Calculated properties

We ran HSE06 hybrid DFT on BaCrO4 (barium chromate) (space group Pnma, orthorhombic) and found that its formation energy per atom is -2.25 eV per atom. In experiments on it, the formation enthalpy is -1446 kJ/mol, or -2.498 eV per atom. When Tl4Nb2S11 (space group P-1) (on the r2SCAN+rVV10 structure) is calculated with G0W0@r2SCAN, the theoretical energy gap is 2.08 eV. When CsCl-type zirconium cobalt is calculated with vdW-DF2, the cell volume per atom is 17.3 Å3/atom. In the lab, ZrCo (Pm-3m) shows a volume of 16.29 Å³/atom (diffraction). When cotunnite (lead chloride) is calculated with AM05, the theoretical smallest valence-to-conduction band separation at the same k-point is 3.91 eV. Measurements on PbCl2 (Pnma) find a band gap of 4.88 eV (orthorhombic, 298 K). When Fe2MnGa (space group Fm-3m) is calculated with rVV10, the formation energy per atom is -0.06 eV per atom. We ran HSE06 hybrid DFT on Cs3As (cesium arsenide) (space group P6_3cm, hexagonal) and found that its theoretical energy gap is 0.44 eV. We ran HSE06 hybrid DFT on NdTe2 (neodymium ditelluride) (space group P4/nmm, tetragonal) and found that its cell volume per atom is 30.6 Å3/atom. Experimentally, it has a volume of 29.30 Å³/atom (diffraction). When LBO (lithium triborate) (space group Pna2_1, orthorhombic) (on the r2SCAN structure) is calculated with G0W0@PBE, the theoretical energy gap is 9.73 eV. As measured, LiB3O5 (Pna21) has a band gap of 7.75 eV (298 K, direct). We ran AM05 on γ-CuTi-type TiAg and found that its formation energy per atom is -0.07 eV per atom. Experimentally, TiAg (P4/nmm) has a formation enthalpy of -3.199 kJ/mol (powder, direct synthesis calorimetry). When bismuthinite (Bi2S3) (space group Pnma) is calculated with DFT (PBEsol), the theoretical energy gap is 1.21 eV. Measurements on it find a band gap of 1.3 eV (direct). We ran DFT (PBE) on VCo3 (space group P63/mmc) and found that its formation energy per atom is -0.18 eV per atom. We ran r2SCANh on alpha-strontium phosphate and found that its bulk modulus is 98 GPa. When it is measured, the bulk modulus is 89.5 GPa (powder, room-temperature synchrotron XRD in multianvil press to 20 GPa). When K2Zn(CN)4 (space group Fd-3m) is calculated with RPBE, the elastic constant C33 is 21.3 GPa, the elastic constant C44 is 4.2 GPa and the elastic constant C66 is 4.2 GPa. When Mn3Al2Si3O12 (space group Ia-3d, cubic) is calculated with r2SCAN+rVV10, the local spin moment on Mn is 4.31 μ_B. We ran vdW-DF2 on FeSO4 (ferrous sulfate) (space group Pnma, orthorhombic) and found that its formation energy per atom is -1.28 eV per atom. As measured, FeSO4 (phase not stated) has a formation enthalpy of -928 kJ/mol (298 K). We ran vdW-DF3-opt2 on double perovskite barium magnesium tungstate (space group Fm-3m, cubic) and found that its theoretical energy gap is 2.89 eV.